Calculated properties

Within vdW-DF-C09, As1 Bi2 Ca6 N1 (space group Fm-3m, no. 225) (remark: doubtful: it includes the strain energy of another functional's geometry) is found to have a formation energy from the elements of -1.18 eV atom⁻¹.

uranium arsenide (space group P6_3/mmc, no. 194) (started as NiAs type) was studied in r2SCAN (remark: doubtful: the cell isn't fully relaxed), where its formation energy from the elements equals -0.90 eV atom⁻¹. In experiments on UAs (Fm-3m), the formation enthalpy is -234.3 kJ/mol (298.15 K, National Bureau of Standards selected thermochemical value).

Within PET-OMat-S (machine-learned potential), Ir2Rh4Al3Ga3 (space group Pmmm) is found to have a formation energy from the elements of -0.80 eV atom⁻¹.

Within PET-OMat-S (machine-learned potential), CuAl (space group Cmcm) is found to have a formation energy from the elements of -0.18 eV atom⁻¹. In the lab, CuAl (C2/m) shows a formation enthalpy of -9.8 kcal/mol (298 K).